Calculated properties

Sc₃Ti₂Si₃ in P6₃/mcm, no. 193; r²SCAN; ΔEf: -0.8 eV atom⁻¹
Fe₆GaAl in Cmmm, no. 65; r²SCAN; crystallographic density Dx: 7.42 g/cc; formation energy with respect to competing phases: 7 meV/atom; cohesive energy: 4.45 eV atom⁻¹; density of states at the Fermi level: 0.40 per eV per atom
GaGeTe (gallium germanium telluride) in R3̄m, no. 166; r2SCAN+rVV10; ε(0): 12
rutile titania; DD-RSH-CAM; calculated VBM–CBM gap: 4.1 eV; vs experiment: band gap = 3.0 eV (rutile)
TiGe₇O₁₆ in Immm, no. 71; evGW0; calculated VBM–CBM gap: 5.0 eV
rutile-type PdF2 in P42/mnm; r²SCAN (remark: without scattering by spins); lattice thermal conductivity along the a axis at 300 K from the Boltzmann transport equation with r2SCAN: 9.11 W/(m K); lattice contribution to the thermal conductivity along b at 300 K (Boltzmann transport, r2SCAN meta-GGA): 9.11 W/(m K); c-axis lattice thermal conductivity at 300 K from the Boltzmann transport equation with r2SCAN: 14.33 W/(m K); directionally averaged lattice thermal conductivity κl at 300 K for a monoisotopic composition (Peierls–Boltzmann equation, r2SCAN): 10.97 W/(m K); r2SCAN Boltzmann-transport lattice thermal conductivity κl along the best-conducting direction at 300 K: 14.33 W/(m K)
Sc2CdN in Pmmn; r²SCAN (remark: the magnetic order is undecided); magnetic moment: 0.1 μ_B/atom
Ca₆Sn₂NF in Fm3̄m, no. 225, temperature: 600, bands: hse06, carriers: holes, doping: 19; strained cells' stresses (r2SCAN); longitudinal elastic stiffness given to AMSET: 108 GPa
SrPd₈Cu₄ (100) surface in I4/mmm, no. 139; r²SCAN; E_surf: 1.4 J m⁻²
wolframite nickel(II) tungstate; r2SCAN+U; integrated intensity of the strongest infrared band: 1368 km/mol per formula unit; volume-normalized sum of all IR mode intensities: 95.08 km/mol per Å³; ratio of strongest-line to total infrared intensity (I_max/I_tot): 22 %; highest Γ-point phonon frequency without LO–TO splitting: 893 cm⁻¹; vs experiment: highest zone-centre phonon = 892 cm⁻¹ (monoclinic wolframite, single crystal, 300 K, polarized Raman scattering)
ScTiNi2Sn2 in P-4m2, spin-orbit: if heavy; Ziman's formula (on r2SCAN's electron-phonon coupling, with PBEsol's spin-orbit correction); phonon-limited TCR at 300 K (r2SCAN, including any SOC correction): 0.371 % per K
InGeSe₃ in P3̄1m, no. 162; r²SCAN; high-frequency dielectric constant ε∞ (r2SCAN): 7.65
Ca₃La₃Pt₄ in Amm2, no. 38; the bands' velocities (r2SCAN, with PBEsol's spin-orbit correction); ωp (r2SCAN + SOC correction, if any): 2.10 eV
K₃Sc(BO₃)₂ in Pnnm, no. 58; r2SCAN0 (remark: without LO-TO splitting); top zone-centre optical mode: 1375 cm⁻¹
Y2O2(O2) in C2/m; AMSET without the carriers' screening of phonons (r2SCAN's bands fitted to HSE06's, with spin-orbit coupling); μp at 600 K from AMSET: 1 cm²/(V s); AMSET-calculated p-type power factor maximized over carrier concentration at 600 K: 3.6 μW/(cm K²); S (AMSET, p = 10¹⁹ cm⁻³, T = 600 K): 557 μV K⁻¹; maximum p-type thermoelectric figure of merit at 600 K (assumed κL): 0.20; hole drift mobility along the second-best axis at T = 600 K from AMSET: 1 cm²/(V s); 1/τ_POP (holes, pure crystal, 600 K): 604.2 per ps
ZrAuGa in P6̄m2, no. 187; Ziman's formula (on r2SCAN's electron-phonon coupling, with PBEsol's spin-orbit correction); phonon-limited TCR at 300 K (r2SCAN, including any SOC correction): 0.352 % per K
MgAl₂GeN₄ in I4̄2m, no. 121; HSE; calculated Eg^dir: 4.71 eV
NbSbO₄ in Pbcn, no. 60; HSE; calculated Eg^dir: 2.94 eV; bandgap calculated with spin–orbit coupling (SOC): 2.75 eV; vs experiment: NbSbO4 (Pna21): band gap = 3.12 eV (powder)
Sc₇Al₃ (100) surface in Immm, no. 71; r²SCAN; work function: 3.6 eV
Nb₅Si₄ (210) surface in P4₁2₁2, no. 92; r²SCAN; E_surf: 2.0 J m⁻²
Ca₆Zn₂In in P6̄2m, no. 189; r2SCAN+rVV10; average interband ε2 from 800 to 2500 nm: 37.3; spectrally averaged (700–1350 nm) volume-normalised absorption of a small nanosphere in water: 5.9 μm² per μm³; spectrally averaged (400–700 nm) volume-normalised absorption of a small nanosphere in water: 36.4 μm² per μm³
LaCuO3 in R-3c; r2SCAN+U; crystallographic density Dx: 7.21 g/cc; formation energy with respect to competing phases: 14 meV/atom
AgGaGeO₄ in R3c, no. 161; r²SCAN; ΔEf: -1.5 eV atom⁻¹
Sr₃Sn₂O₇ in Cmcm, no. 63; TASK; calculated smallest vertical gap minus fundamental gap at the TASK level: 0.14 eV
chalcostibite copper antimony disulfide; r2SCAN+rVV10; elastic shear modulus: 31 GPa; elastic modulus (E): 78 GPa
MgCd₃S₄ in P4̄3m, no. 215; HSEsol; optical dielectric constant: 4.85; lowest zone-centre optical mode frequency: 57 cm⁻¹; maximum zone-center phonon frequency with LO-TO splitting: 368 cm⁻¹
Zn3O(SO4)2 in P21/m; r²SCAN; ΔEf: -1.6 eV atom⁻¹; vs experiment: Zn3O(SO4)2 (phase not stated): formation enthalpy = -2320.4 kJ/mol (298 K)
zinc-blende cadmium telluride; HSEsol; ΔEf: -0.5 eV atom⁻¹; vs experiment: formation enthalpy = -92 kJ/mol (298 K)
chalcopyrite LISe in I4̄2d, no. 122; derived from AMSET without the carriers' screening of phonons (r2SCAN's bands fitted to HSE06's, with spin-orbit coupling), and from the phonons' Boltzmann equation (r2SCAN+rVV10); n-type zT_max at 600 K with κ_lat extrapolated from 300 K: 0.060
Sn₅SbTe₄ (101̄4) surface in R3̄m, no. 166; r2SCAN+rVV10; work function: 4.4 eV
CaZrO₃ (calcium zirconium oxide) in R3c, no. 161; r²SCAN; volume: 13 Å^3/atom; vs experiment: CaZrO3 (Pm-3m): volume = 12.99 Å³/atom (diffraction)
CaGe2 in P-3m1; r²SCAN; r.m.s. velocity on the Fermi surface: 4.75 10⁵ m/s; plasma frequency for light polarized along a: 1.94 eV; plasma frequency ωp along b: 1.94 eV; ωp (E ∥ c): 1.33 eV